crystal & space group & system & method & remark & result & lab value \\
\hline
nickeline (NiAs) & - & biaxial ε∥ = -2%, (0001) plane & PBEsol & doubtful & mean Fermi velocity 5.787 10⁵ m/s & - \\
TiO2 & Pnma & - & PBEsol & - & volume 16.5 Å³/atom & TiO2 (P42/mnm): volume 10.38 Å³/atom (diffraction) \\